At the r2SCAN+rVV10 level, Cd3BeTe4 (I-42m) shows a shear modulus G of 18 GPa and a modulus of elasticity of 48 GPa.
Experiment gives AgAlTe2 (I-42d) a band gap of 2.27 eV (chalcopyrite, 300 K). At the QSGW with the vertex level, chalcopyrite AgAlTe2 shows an E_g (QSGW with vertex corrections) of 2.45 eV and a lowest direct QP bandgap (QSGW incl. vertex correction) of 2.45 eV.
According to r²SCAN, Fe3 Ir1 (P63/mmc) has a calculated density of 11.89 g cm⁻³, an E_hull (compound itself excluded from the hull) of 167 meV/atom, a cohesive energy of 5.28 eV atom⁻¹ and a density of states at the Fermi level of 0.75 per eV per atom.
According to GGA-PBEsol, the Ru5 Si3(110) surface (Pbam) has a surface formation energy of 2.55 J/m2.
According to r²SCAN, NbRhP (Pnma) has an E_f of -0.97 eV atom⁻¹.
According to the study of doping limits (r2SCAN, against HSE06's band edges), kesterite Cu2ZnSnSe4 has an E_C − E_F at the n-type doping limit of 0.17 eV, a p-type Fermi-level pinning energy above the valence-band maximum of 0.12 eV and a min(n-type doping limit below CBM, p-type doping limit above VBM) of 0.12 eV.
Experimentally, ZnO2 (Pa-3) has a bulk modulus of 174 GPa (nanostructure, compression to 36 GPa at room temperature). According to r²SCAN, cubic ZnO2 has a bulk modulus B of 164 GPa.
According to r²SCAN, the L12 ScIn3(211) surface has a surface formation energy of 0.75 J/m2.
According to r²SCAN, Fe5 Ir1 (Cmmm) has an E_f of -0.12 eV atom⁻¹.
At the derived from a search for surface states (r2SCAN+rVV10) level, CdAu2SnTe2Se2 (C2) shows a fraction of the bulk semilocal band gap retained at the surface of 93 %.
At the r²SCAN level, the Cu1 Pb1 Sc1(10-12) surface (P63mc) shows a surface formation energy of 1.16 J/m2.
At the HSE level, Al1 F4 Li1 (P21/c) shows a calculated band gap E_g of 10.28 eV.
Experiment gives Ba2N (R-3m) a band gap of 0 eV (metallic, no gap). At the r2SCAN+rVV10 level, Ba2N (R-3m) shows a calculated band gap E_g of 0.00 eV.
At the r2SCAN+rVV10 level, Bi2MoO4(TeO3)2 (C2/c) shows a shear modulus G of 29 GPa and a modulus of elasticity of 75 GPa.
At the r²SCAN level, Ca1 Ga2 Pd3 (P6/mmm) shows a shear modulus G of 58 GPa and a modulus of elasticity of 148 GPa.
At the an optimally tuned hybrid (PBE-based) level, Cu1 Rb1 S4 Y2 (Cmcm) shows an optimally tuned α_SR of 33.9 % and a spread of the WF selected for tuning of 2.27 Å².